ScAl2InN4 in Cmmm was studied in SevenNet-l3i5 (machine-learned potential), where its V/N equals 11 Å³ per atom.

Within rev-vdW-DF2, Ti$_\text{Sb}$ (site 1 of 2) in hexagonal GeSb$_4$Te$_7$ in P$\bar{3}$m1 (8.33% Ti-doped) is found to have a total spin moment m$_s$ of the cell of 0.987 μB and a maximum site-projected spin moment of 0.791 μB.

Ga$_\text{Sn}$ (next to 1 Ge and 3 Sn) in ordered Ge$_{0.25}$Sn$_{0.75}$ in P2/m (16.7% Ga-doped) was studied in r²SCAN+SOC, where its N(E) within ~0.4 eV of E$_F$ equals 0.250 states/eV per atom.

A film, in (111) orientation, of Fe-Ni compound Fe$_3$Ni (~8 Å thick, outermost Fe replaced by Pt) was studied in DFT (PBE), where its E$_{vac}$ − E$_F$ equals 5.2 eV.

Within PBE+D3, In$_3$Ga$_3$S$_2$Se$_4$ in Cm is found to have a hole effective mass (harmonic mean over directions) of 0.206 mₑ.

Within DFT (PBE), a (100)-oriented surface of titanium vanadium oxide (TiVO$_4$) in Cmmm (12.9 Å slab) (remark: doubtful: it includes the strain energy of another functional's geometry) is found to have an E$_{surf}$ of 0.2 J/m2.

m-ZrO$_2$ was studied in SevenNet-0 (machine-learned potential), where its V/N equals 12 Å³ per atom. In experiments on it, the volume is 11.72 Å³/atom (diffraction).

Within r²SCAN+rVV10, Hf$_4$Nb$_2$C$_3$N$_3$ in Pm is found to have a calculated band gap of 0.0 eV.